Benchmark for HoB4 (P4/mbm)

Density: measured: 6.87 g/cm³ (X-ray lattice parameters); 6.79 g/cm³ (X-ray); 6.925 g/cm³ (X-ray density); 6.84 g/cm³ | calculated: r²SCAN 6.92 g/cm³; GGA-PBE 6.88 g/cm³
Bulk modulus: measured: 177.7 GPa (powder, 295 K, diamond-cell XRD to 10 GPa); 195 GPa (powder, high-pressure X-ray diffraction) | calculated: r²SCAN 188 GPa; GGA-PBE 181 GPa